Computed values

compound  space group  case  method  remark  result  lab value
cubic Laves phase Ni2La  -  +0.5% biaxial strain in the (111) plane  PBE  without LO-TO splitting  highest optical phonon frequency at Γ 207 1/cm  -
Cd3HgS4  P3m1  +2% uniaxial strain along [11-20], other dimensions held  PBE0@PBE  -  calculated band gap 2.11 eV  -
L12 CdPt3  -  on the lattice of Pt3Zn  RPBE  -  calculated band gap 0.00 eV  -
HfOHCl  Pmm2  -  PBE  -  average volume per atom 14.5 Å³ per atom  -
GaRu2EuAs  I4mm  -0.75% biaxial strain in the (001) plane  PBE  -  average volume per atom 18.7 Å³ per atom  -
rutile SnO2  P42/mnm  -  r2SCAN  -  average volume per atom 12.1 Å³ per atom  volume = 11.92 Å³/atom (diffraction)
InAl3P4  P-43m  -  PBE  -  min. optical phonon freq. at Γ (imag. as negative) 97.39 1/cm; relative permittivity εr (electronic contribution, averaged over directions) 8.771; long-wavelength index of refraction (isotropic average) 2.962; birefringence n∥ − n⊥ relative to the optic axis 0.000  -
AlInAsSb  R3m  -  PBEsol  -  min. optical phonon freq. at Γ (imag. as negative) 44.03 1/cm  -